## CdHg<sub>4</sub>Se<sub>2</sub>Te<sub>3</sub> (space group I-4m2)
DFT-PBEsol results
ΔH<sub>f</sub>: -0.2 eV/atom

## ZnCrO4 (space group P2/c)
DFT-r2SCAN results
ΔH<sub>f</sub>: -1.6 eV/atom

## Al<sub>4</sub>As<sub>3</sub>In<sub>3</sub>P<sub>4</sub> (space group R3m), at 4 gigapascals
PET-OMat-S (machine-learned potential) results
lowest ω<sub>opt</sub>(Γ) (< 0 if imaginary): 30.43 cm^-1

## ScNiAl (space group P63/mmc)
DFT-PBEsol results
ρ<sub>0λ</sub> averaged over transport directions: 11.76 10⁻¹⁶ Ω m²
basal-plane ρλ: 15.15 10⁻¹⁶ Ω m²
out-of-plane (c-axis) ρλ product: 8.115 10⁻¹⁶ Ω m²
ν (Hill average): 0.304
longitudinal sound speed in the polycrystalline material: 6.101 km/s
polycrystalline transverse sound velocity: 3.237 km/s

## C<sub>4</sub>CrNb<sub>3</sub> (space group Pm-3m)
LDA (VWN) results
calculated band gap E<sub>g</sub>: 0.0 eV

## Ti2PtS4Se2 (space group P3m1)
rVV10 results
mean atomic volume: 21 Å3/atom

## Cu3Sn2S2 (space group R-3m), on the lattice of Pd3Sn2S2
r2SCAN+D3(BJ) results
remark: doubtful
DOS near E<sub>F</sub> (about ±0.2 eV): 0.455 states/eV per atom

## ordered Si<sub>0.5</sub>Ge<sub>0.25</sub>Sn<sub>0.25</sub> (space group P3m1), ε<sub>biax</sub> = -1% in the (10-10) plane
GFN1-xTB (tight binding) results
ΔE vs. the undeformed cell: 2.102 meV atom⁻¹
direction-averaged in-plane stress σ<sub>ip</sub> (positive for tension): -1.374 GPa

## AlCuRu<sub>2</sub> (space group R-3m), using the Ru<sub>2</sub>NiCu cell parameters
PET-OMat-S (machine-learned potential) results
lowest ω<sub>opt</sub>(Γ) (< 0 if imaginary): 80.93 cm^-1

## antiperovskite Y$_{3}$SnC
DFT-HSE06 results
mean atomic volume: 23 Å3/atom

## O<sub>2</sub>RbSc (space group P4/nmm), at 3 gigapascals
DFT-PBEsol results
ΔH relative to P63/mmc: 63.70 meV atom⁻¹

## SrBi2Ga2O7 (space group R32), on the lattice of SrBi2Al2O7
DD-r2SCANH results
calculated band gap E<sub>g</sub>: 5.5 eV

## BiO<sub>3</sub>Sc (space group R-3)
HSE06+D3(BJ) results
calculated minimum direct band gap: 3.496 eV

## Co<sub>4</sub>Ga<sub>3</sub>Ge (space group P4/mmm), under uniaxial strain of +0.5% in the [110] direction
DFT-PBEsol results
DOS near E<sub>F</sub> (about ±0.2 eV): 0.547 states/eV per atom
spin polarization near the Fermi level: 35.21 %
maximum local spin moment: 0.578 Bohr magnetons
ΔE vs. the undeformed cell: 0.122 meV atom⁻¹
uniaxial stress (tension positive): 0.911 GPa

## InAl5As3Bi3 (space group P3m1)
DFT-PBEsol results
calculated band gap E<sub>g</sub>: 0.0 eV

## PtS<sub>2</sub>Se<sub>2</sub>Sn (space group P2/m)
r2SCAN+D3(BJ) results
mean atomic volume: 23 Å3/atom

## AsClSe (space group P3m1)
DFT (LDA) results
mean atomic volume: 23 Å3/atom

## Ag2In2SSe3 (space group C2)
optPBE-vdW results
calculated band gap E<sub>g</sub>: 0.0 eV

## In<sub>2</sub>O<sub>3</sub> (space group Pnnm)
DSH results
calculated band gap E<sub>g</sub>: 3.4 eV
experimental value: In2O3 (Ia-3): band gap = 2.95 eV (ceramic, diffuse reflectance)

## ordered Mo<sub>0.5</sub>W<sub>0.5</sub>V<sub>2</sub> (space group F-43m)
MACE-MPA-0 (machine-learned potential) results
isotropic shear modulus μ (Hill approximation): 83.97 GPa
Young's modulus (Voigt–Reuss–Hill average): 222.5 GPa
second-order elastic constant C<sub>11</sub>: 308.6 GPa
second-order elastic constant C<sub>12</sub>: 163.8 GPa
second-order elastic constant C<sub>44</sub>: 92.73 GPa
ν (Hill average): 0.325

## AlAs<sub>5</sub>Ga<sub>2</sub>In<sub>2</sub> (space group R3m), using the In<sub>2</sub>Ga<sub>2</sub>AlP<sub>5</sub> cell parameters
HSE12 results
calculated minimum direct band gap: 1.573 eV

## AlCa<sub>2</sub>LiO<sub>4</sub> (space group I-42m)
DD-r2SCANH results
calculated band gap E<sub>g</sub>: 6.8 eV

## Sc2Se2Te (space group Immm)
DFT-r2SCAN results
lattice parameter a: 3.986 Å
unit-cell parameter b: 5.376 Å
unit cell dimension c: 12.66 Å
density: 4.595 g/cc
⟨d<sub>NN</sub>⟩: 2.742 Å
minimum first-shell distance around Sc: 2.700 Å

## CsH<sub>4</sub>LiN<sub>2</sub> (space group Pm)
DFT-PBEsol results
remark: without LO-TO splitting
top zone-centre optical mode: 3418 cm^-1

## Mg<sub>5</sub>S<sub>2</sub>Se<sub>3</sub>TeZn (space group P1)
DFT-PBEsol results
longitudinal sound speed in the polycrystalline material: 4.601 km/s
polycrystalline transverse sound velocity: 2.187 km/s
Debye temperature Θ<sub>D</sub> from the average sound velocity: 249.8 K

## Ca2Pd3As (space group R-3m)
SevenNet-l3i5 (machine-learned potential) results
remark: without LO-TO splitting
top zone-centre optical mode: 228 cm^-1

## CrVO4-type InO<sub>4</sub>P
PBE0 results
calculated minimum direct band gap: 5.505 eV

## B<sub>2</sub>PSb (space group R3m)
PET-OMAD-S (machine-learned potential) results
mean atomic volume: 15 Å3/atom

## Ba<sub>2</sub>O<sub>5</sub>Sc<sub>2</sub> (space group P4/mmm)
DFT-HSE06 results
calculated band gap E<sub>g</sub>: 3.0 eV

## CaMg<sub>5</sub>P<sub>4</sub> (space group P-3m1)
SG4 results
ΔH<sub>f</sub>: -0.8 eV/atom

## AsIn<sub>2</sub>N (space group P4/mmm), at 8 gigapascals
DFT-HSE06 results
remark: without LO-TO splitting
top zone-centre optical mode: 291 cm^-1

## Cu<sub>3</sub>O<sub>2</sub>Tl (space group P2)
r2SCAN+rVV10 results
mean atomic volume: 16 Å3/atom